Simulation summary

Crystal & Space group & System & Method & Calculated electronic band gap [eV] & experiment \\
\hline
InGaS$_3$ & #155 & (10$\bar{1}$0) surface, t$_{film}$ = 7.4 Å & HSE06@PBE & 2.41 & bulk InGaS3 (P61): band gap 2.73 eV (imaging spectroscopic ellipsometry) \\
ordered Cd$_{0.5}$Zn$_{0.5}$S & #160 & (11$\bar{2}$0) surface, t$_{film}$ = 6.0 Å & PBE0@PBE & 3.73 & - \\
1T-HfS2 & P-3m1 & sheet, 3 layers & PBE+D3(BJ) & 1.09 & HfS2 (P-3m1): band gap 1.96 eV (n-type) \\
ordered GaAs$_{0.4}$Sb$_{0.6}$ & #44 & - & r²SCAN & 0.25 & - \\
arsenic selenide (As$_2$Se$_3$) & #14 & - & HSE & 1.51 & band gap 2.1 eV (crystalline) \\
InGaTe$_5$ & #82 & - & LDA+SOC & 0.67 & - \\
LaY & P63/mmc & (10-10) surface, 9.6 Å film & GGA-PBE & 0.00 & bulk LaY (phase not stated): band gap 0 eV (a metal, no gap) \\
α-quartz silicon dioxide & #154 & (0001) surface, t$_{film}$ = 5.5 Å & HSE & 5.16 & bulk SiO2 (quartz, P3121): band gap 9.0 eV (approximate) \\